Calculated properties

formula & symmetry & system & observed & functional & remark & result \\
\hline
Al2 La1 Lu1 O6 & I$\bar{4}$2m & at 3 GPa & - & r2SCAN+D3(BJ) & - & electron effective mass 0.69 m_e \\
monteponite (CdO) & - & - & bulk modulus 140 GPa & PBE & - & bulk modulus K 128 GPa \\
O4 Ti1 V1 & I$\bar{4}$m2 & started as Imm2 & - & PBEsol & - & density ρ 4.128 g/cm^3; mean nearest-neighbor separation 1.908 Å; a 3.740 Å; lattice parameter c 9.361 Å; minimum distance from V to any other atom 1.900 Å \\
Eu1 Sb2 Sn1 & P3m1 & - & - & PBEsol & doubtful & electronic DOS in a window of about ±0.2 eV centered on the Fermi energy 1.414 states/eV per atom; degree of spin polarisation around E$_{F}$ 75.57 % \\
Au3 Ga3 Hf2 & Amm2 & - & - & PBEsol & - & electronic DOS in a window of about ±0.2 eV centered on the Fermi energy 0.507 states/eV per atom \\
Ge1 Mn4 Ni1 & P4/mcc & - & - & PBE & - & net magnetization 0.00 Bohr magnetons per atom \\
Al2 Ga1 N4 Sc1 & P3m1 & - & - & r2SCAN & - & lowest zone-center optical phonon frequency (negative if imaginary) 95.57 1/cm \\
diamond-cubic Ge & Fd$\bar{3}$m & - & shear modulus 54.5 GPa (isotropic aggregate from single-crystal elastic data), Young's modulus 132 GPa, Poisson's ratio 0.278 (close to -s12/s11, cube-axis value), Knoop hardness 7.65 GPa, longitudinal speed of sound 5400 m/s & GFN1-xTB (tight binding) & - & G$_{H}$ 33.02 GPa; polycrystalline Young's modulus (Hill) 85.50 GPa; energy with respect to the hexagonal diamond structure -6.05 meV atom⁻¹; ν (Hill average) 0.295; Vickers hardness H$_{V}$ from an empirical formula 4.986 GPa; polycrystalline longitudinal elastic wave velocity v$_{l}$ 4.789 km/s \\